{"compound": "Co2Fe2NiPt (10-10)", "space_group": "P-3m1", "system": "d_slab = 14.0 Å", "method": "GGA-PBEsol", "net magnetization [Bohr magnetons per atom]": 1.7}
{"compound": "InNp2Rh2 (100)", "space_group": "P4/mbm", "system": "d_slab = 3.7 Å", "method": "GGA-PBEsol", "net magnetization [Bohr magnetons per atom]": 1.6}
{"compound": "CrGa2Ir (110)", "space_group": "Fm-3m", "system": "d_slab = 10.7 Å", "method": "WC", "net magnetization [Bohr magnetons per atom]": 0.8}
{"compound": "CoNi3Sc4", "space_group": "P4/mmm", "method": "r²SCAN", "net magnetization [Bohr magnetons per atom]": 0.1}
{"compound": "AgCu2Ni3O6", "space_group": "C2/m", "method": "EV93", "net magnetization [Bohr magnetons per atom]": 0.2}
{"compound": "Ga4Mn3 (10-11)", "space_group": "R-3m", "system": "d_slab = 10.6 Å", "method": "HSE", "net magnetization [Bohr magnetons per atom]": 1.6}
{"compound": "BCr2Pt6", "system": "(111)-oriented film, ~14 Å thick, indexed on the ordered crystal's axes, outermost Cr replaced by V", "method": "r²SCAN", "net magnetization [Bohr magnetons per atom]": 0.7}
{"compound": "Mg6MnGa2", "system": "(10-10) film, about 14 Å thick (on the ordered crystal's own axes), with In for the outermost Ga", "method": "HSE12s", "net magnetization [Bohr magnetons per atom]": 0.5}
{"compound": "CoPt2Ni3", "space_group": "P-3m1", "method": "DFT-LDA", "net magnetization [Bohr magnetons per atom]": 0.7}
{"compound": "CoNiP2Sr (100)", "space_group": "I-4m2", "system": "d_slab = 5.7 Å", "method": "GGA-PBEsol", "net magnetization [Bohr magnetons per atom]": 0.0}
{"compound": "F6FeFr3 (110)", "space_group": "Fm-3m", "system": "d_slab = 10.1 Å", "method": "HSE", "net magnetization [Bohr magnetons per atom]": 0.5}
{"compound": "Co8W (001)", "space_group": "I4/mmm", "system": "d_slab = 3.5 Å", "method": "GGA-PBEsol", "net magnetization [Bohr magnetons per atom]": 1.2}
{"compound": "Au3Ni4 (100)", "space_group": "I4/mmm", "system": "d_slab = 5.5 Å", "method": "HSE", "remark": "doubtful: the cells may be in different spin or electronic states, so their differences needn't come from the stated change", "net magnetization [Bohr magnetons per atom]": 0.5}
{"compound": "Co2FeNi6", "space_group": "P-1", "method": "r²SCAN", "net magnetization [Bohr magnetons per atom]": 1.2}
{"compound": "F6NiPb (10-10)", "space_group": "R-3", "system": "d_slab = 6.0 Å", "method": "r2SCAN+rVV10", "net magnetization [Bohr magnetons per atom]": 0.2}
{"compound": "hexagonal holmium(III) oxide", "method": "HSEsol", "remark": "not the ground state", "net magnetization [Bohr magnetons per atom]": 1.6}
{"compound": "HfV", "space_group": "Pm-3m", "method": "DFT-LDA", "net magnetization [Bohr magnetons per atom]": 0.5}
{"compound": "Fe3Ni5", "space_group": "Cmmm", "method": "GGA-PBEsol", "net magnetization [Bohr magnetons per atom]": 1.4}
{"compound": "CoFePt", "space_group": "I4mm", "method": "HSE12s", "net magnetization [Bohr magnetons per atom]": 1.9}
{"compound": "BiMnO4 (110)", "space_group": "I4_1/amd", "system": "d_slab = 5.1 Å", "method": "HLE16", "net magnetization [Bohr magnetons per atom]": 0.3}
{"compound": "BaCuIrNi (11-20)", "space_group": "R3m", "system": "d_slab = 4.2 Å", "method": "rMS-RPBEl", "net magnetization [Bohr magnetons per atom]": 0.2}
{"compound": "FeGaPt3 (001)", "space_group": "C2/c", "system": "d_slab = 4.4 Å", "method": "HSE", "net magnetization [Bohr magnetons per atom]": 0.9}
{"compound": "GaTi3", "system": "(111)-oriented film, ≈9 Å thick, Ga → Zn substitution at the outermost Ga sites", "method": "GGA-PBEsol", "net magnetization [Bohr magnetons per atom]": 0.1}
{"compound": "VPt4S3Se7", "space_group": "Cm", "method": "r2SCAN+D3(BJ)", "net magnetization [Bohr magnetons per atom]": 0.1}
{"compound": "orthorhombic CuGeO3", "space_group": "Pmma", "system": "sheet, 1 layer", "method": "HSE06+D3(BJ)", "remark": "not the ground state", "net magnetization [Bohr magnetons per atom]": 0.2}
{"compound": "Cu8V", "space_group": "I4/mmm", "method": "r2SCAN+D3(BJ)-ATM", "remark": "not the ground state", "net magnetization [Bohr magnetons per atom]": 0.3}
{"compound": "VTlF2", "space_group": "R-3m", "system": "(11-20) surface, 4.9 Å film", "method": "HSEsol", "net magnetization [Bohr magnetons per atom]": 0.7}
{"compound": "FeGeHf (001)", "space_group": "I4/mmm", "system": "d_slab = 6.6 Å", "method": "GGA-PBEsol", "net magnetization [Bohr magnetons per atom]": 0.0}
{"compound": "Co4Ir3 (11-20)", "space_group": "R-3m", "system": "d_slab = 6.6 Å", "method": "r2SCAN+rVV10", "net magnetization [Bohr magnetons per atom]": 1.3}
{"compound": "XA-type CoFe2Si", "method": "r²SCAN", "net magnetization [Bohr magnetons per atom]": 1.3, "experiment": "saturation moment per atom = 1.248 μB (inverse Heusler Xa (Hg2CuTi type))"}
{"compound": "ferrous oxide (FeO)", "space_group": "Fm-3m", "method": "LAK", "net magnetization [Bohr magnetons per atom]": 2.0}
{"compound": "CoCuNi (100)", "space_group": "P4/nmm", "system": "d_slab = 6.2 Å", "method": "GGA-PBEsol", "net magnetization [Bohr magnetons per atom]": 0.8}